When the (11-20) surface of PbSi9 [R3m] (5.9 Å film) is calculated with GGA-PBE (remark: doubtful: the gap is so narrow that the bands may be crossed or inverted), the theoretical smallest direct gap is 0.200 eV.
Experiment gives GaP (P63mc) a band gap of 2.19 eV (nanostructure, film, 10 K, photoluminescence excitation). We ran HSE06@PBE on the (11-20) surface of wurtzite GaP [P63mc] (7.7 Å film) and found that its theoretical smallest direct gap is 2.577 eV.
Experimentally, CaF2 (Fm-3m) has a band gap of 12.0 eV (approximate value). We ran optB88-vdW on fluorite CaF₂ and found that its theoretical widest gap near the Fermi level is 7.068 eV and its theoretical gap between filled and empty levels is 7.068 eV.
When V₂NbTa₂C₅ [Immm, orthorhombic] is calculated with GGA-PBE, the lattice constant a is 3.093 Å, the lattice constant b is 4.380 Å, the lattice constant c is 15.43 Å, the density is 9.799 g/cm³, the mean distance to the nearest neighbour is 2.166 Å and the shortest distance between two atoms is 2.150 Å.